Simulation summary

| crystal | space group | case | observed | theory | remark | result |
|---|---|---|---|---|---|---|
| CaMgSb | P4/nmm, tetragonal | - | - | r2SCAN+rVV10 | - | density 3.87 g/cm³; energy above competing phases 169 meV/atom; cohesive energy 2.99 eV/atom; states at Fermi level 0.42 per eV per atom |
| Mg14CdZnO16 | P4/mmm | - | - | HSE06 hybrid DFT | - | computed band gap with spin-orbit coupling 4.55 eV |
| Rh2Ge | Pnma, orthorhombic | - | density = 11.4 g/cm³ (PbCl2 type, pycnometry) | r2SCANh | - | density 11.21 g/cm³; energy above competing phases -40 meV/atom |
| Y2MoO5 | Pnma, orthorhombic | - | - | HSE06 hybrid DFT | - | volume 11 Å³ per atom |
| Sm2SnI2 | R-3m, rhombohedral | - | - | r2SCAN+rVV10 | 4f levels left out | computed band gap 0.1 eV |
| Dy2Ni2Cu | Immm, orthorhombic | - | - | r2SCAN meta-GGA | - | volume 17 Å³ per atom |
| ScPtSi2(101) surface | Pnma, orthorhombic | - | - | r2SCAN meta-GGA | - | surface energy 1.5 J/m² |
| SrMg3O4 | Pm-3m | (110) surface | - | r2SCAN meta-GGA | - | ionization energy 4.1 eV |
| Na2AgP | Cmcm, orthorhombic | - | - | an optimally tuned hybrid with spin-orbit coupling | - | computed band gap 1.4 eV |
| RbLaF4 | Pnma, orthorhombic | - | volume = 16.84 Å³/atom (295 K, diffraction) | r2SCAN meta-GGA | - | volume 17 Å³ per atom |
| GaAlSb2 | P-4m2 | - | - | HSE06 with spin-orbit coupling | - | computed band gap 0.9 eV |
| ZrZn(310) surface | Pm-3m, cubic | - | - | DFT-LDA | - | surface energy 2.1 J/m² |